First-principles data

According to DFT (PBEsol), GaBAs2 [R3m, No. 160] has a volume of 18 Å³/atom.
At the DFT (PBEsol) level, ditantalum silicide (Ta2Si) [I4/mcm, No. 140] ((110)-plane biaxial strain: +2%) shows a volume of 16 Å³/atom.
At the PET-OMat-S (machine-learned potential) level, beta1-Cu3Al [Fm-3m, No. 225] ((001)-plane biaxial strain: +2.4%) shows a volume of 12 Å³/atom.
At the DFT (PBEsol) level, rock-salt LaP [Fm-3m] (at 8 GPa) shows a volume of 24 Å³/atom. Experimentally, LaP (Fm-3m) at ambient pressure has a volume of 27.18 Å³/atom (diffraction).